Computed values

| Crystal | Symmetry | Functional | Incompressibility [GPa] | experiment |
|---|---|---|---|---|
| ZrWTe₈ | P422 | PET-OMat-S (machine-learned potential) | 25 | - |
| ZnSiN₂ (zinc silicon nitride) | R3m | MACE-MPA-0 (machine-learned potential) | 163 | - |
| NiBi₂SnO₆ | R3 | MACE-MPA-0 (machine-learned potential) | 103 | - |
| open-framework silicon (Si24) | Cmcm | DFT (LDA) | 84 | bulk modulus = 91 GPa (powder, synchrotron X-ray diffraction in a diamond anvil cell) |